| compound | space group | system | theory | remark | result | measured |
|---|---|---|---|---|---|---|
| Sn2GeSi | R3m | - | PBEsol | - | lattice constant a 4.278 Å; lattice constant c 20.95 Å; density 5.073 g/cm³; mean distance to the nearest neighbour 2.608 Å; shortest distance between two atoms other than H 2.597 Å | - |
| chalcopyrite InGaP2 | - | (110)-oriented surface, 4.0 Å thin film | PBEsol | - | surface energy 0.6 J/m2 | - |
| hexagonal SnGe | P63/mmc | (10-10)-oriented surface, 14.2 Å thin film | r²SCAN | - | theoretical band gap 0.0 eV | - |
| Bi4S3Se3 | C2/m | - | MACE-MPA-0+D3(BJ) (machine-learned potential) | without LO-TO splitting | highest zone-center phonon frequency 248 cm-1 | - |
| NiAs-type scandium monotelluride | - | (10-10)-oriented surface, 7.0 Å thin film | PBEsol | - | mean distance to the nearest neighbour 2.852 Å; distance between the film's outermost nuclei 5.998 Å; shortest distance between two atoms 2.834 Å | - |
| rhombohedral MgZn2S3 | R3m | (11-20)-oriented surface, 5.8 Å thin film | PBEsol | - | surface energy 0.5 J/m2 | - |
| rhombohedral HfNbC2 | R-3m | zirconium substituting for niobium (ZrNb), 1 out of 7 | AM05 | - | density of states within about 0.4 eV of the Fermi level 0.292 states/eV per atom | - |
| Mo2S2SeTe | - | two-dimensional (2D) nanosheet | PBE | - | lattice constant a 3.309 Å; lattice constant b 5.716 Å; height between the outermost atoms 3.456 Å | - |
| trigonal barium silicide | - | - | PBE | - | formation energy -0.4 eV/atom | BaSi2 (Pnma): formation enthalpy = -140 kJ/mol (powder, Knudsen effusion vapour pressures) |
| rhombohedral SnBiInTe4 | R3m | - | LDA | - | formation energy -0.3 eV/atom | - |
| In5GaTe3Se3 | - | two-dimensional (2D) nanosheet | HSE06@PBE | doubtful | electron affinity 3.9 eV | - |
| rhombohedral MgAu2TiGe2 | R3m | (11-20)-oriented surface, 6.4 Å thin film | RPBE | doubtful: it includes the strain energy of another functional's geometry | surface energy 0.8 J/m2 | - |
| CaPdBr6 | R-3 | Ag substituting for Pd, 1 in 4 | MACE-MPA-0 (machine-learned potential) | - | substitution energy 1.1 eV | - |
| orthorhombic Ni6CuAgAl8 | Cmmm | - | LDA | doubtful: it includes the strain energy of another functional's geometry | energy of mixing from Ni3AgAl4 and Ni3CuAl4 in the Cmmm structure 7.106 meV/atom | - |
| rhombohedral MgZnO2 | R-3m | - | LDA | - | lattice constant a 2.974 Å; lattice constant c 14.45 Å; density 5.480 g/cm³; mean distance to the nearest neighbour 2.087 Å; shortest distance between two atoms 2.078 Å | - |
| trigonal InGaN2 | P3m1 | - | PBE+D3(BJ) | - | theoretical band gap 0.4 eV | In0.5Ga0.5N (alloy, wurtzite, P63mc): band gap = 1.75 eV (film, 295 K, optical absorption) |
| rhombohedral ZrTiC2 | R-3m | tungsten substituting for titanium (WTi), doped with 14.3% tungsten | r²SCAN | - | density of states within about 0.4 eV of the Fermi level 0.184 states/eV per atom | - |
| K3NbO8 | I-42m | Rb substituting for K (8-fold site), 1 in 12 | HSE06@PBE | - | theoretical widest gap near the Fermi level 5.156 eV; theoretical gap between filled and empty levels 5.156 eV | - |
| tetragonal Cs2Pb2Br5Cl | I4/mmm | - | PBEsol | - | volume 40 Å³/atom | - |
| monoclinic Nb3Zr2N5 | C2/m | - | SevenNet-0 (machine-learned potential) | - | formation energy -1.3 eV/atom | - |
| monoclinic Ga2PAs | Cm | sulfur substituting for phosphorus (SP) (site 2 of 2), doped with 25% sulfur | r²SCAN | - | lattice constant a 13.08 Å; lattice constant b 3.978 Å; lattice constant c 6.811 Å; mean distance from the doped site to its 4 nearest neighbours 2.455 Å; change in volume per atom 1.542 % | - |
| orthorhombic TaNb2Al9 | Immm | (001)-oriented surface, 5.7 Å thin film | WC | - | work function 4.2 eV | - |
| trigonal Mo4S2AsTe5 | P3m1 | widely separated impurity pair | LDA | - | theoretical gap between filled and empty levels 0.000 eV | - |
| tetragonal bismuth oxyselenide | I4/mmm | (101)-oriented surface, 11.2 Å thin film | HSEsol | - | ionization energy 5.2 eV | Bi2O2Se (I4/mmm): ionisation energy = 5.1 eV (n-type, valence band level) |
| rhombohedral gallium monophosphide | R-3m | (0001)-oriented surface, 6.4 Å thin film | HSE06@PBE | - | theoretical band gap 2.5 eV | bulk GaP (sphalerite, F-43m): band gap = 2.24 eV (298 K) |
| WReS3Te | P21/m | Cl substituting for S (site 3 of 3), 1 in 12 | r2SCAN+rVV10 | - | lattice constant a 5.605 Å; lattice constant b 3.203 Å; lattice constant c 13.34 Å; mean distance from the doped site to its 3 nearest neighbours 2.778 Å; change in volume per atom -0.067 % | - |
| monoclinic WMo2S3Se3 | Cm | - | PBE+D3(BJ) | - | theoretical band gap 0.8 eV | - |
| hexagonal HgZnTe2 | P63mc | - | PBE+D3 | - | theoretical widest gap near the Fermi level 0.393 eV; theoretical gap between filled and empty levels 0.393 eV | - |
| bixbyite lanthanum sesquioxide | - | neutral vacant oxygen site (VO), 40-atom host supercell | HSEsol | - | theoretical widest gap near the Fermi level 3.668 eV; theoretical gap between filled and empty levels 0.912 eV | La2O3 (C-form, Ia-3): optical gap = 5.6 eV (film, onset of strong absorption, UV absorption edge) |
| Tl2SnCl6 | Fm-3m | (111) surface, 17.8 Å film | RPBE | doubtful: it includes the strain energy of another functional's geometry | surface energy 0.0 J/m2 | - |
| B2 LiHg | - | neutral vacant mercury site (VHg), in the mercury-rich limit, using a cell of 32 atoms | r²SCAN | doubtful: it includes the strain energy of another functional's geometry | formation energy 0.9 eV | - |
| rutile tin(IV) oxide | - | (100)-oriented surface, 4.8 Å thin film | PBE | - | electron affinity 6.2 eV | SnO2 (P42/mnm): electron affinity = 4.9 eV |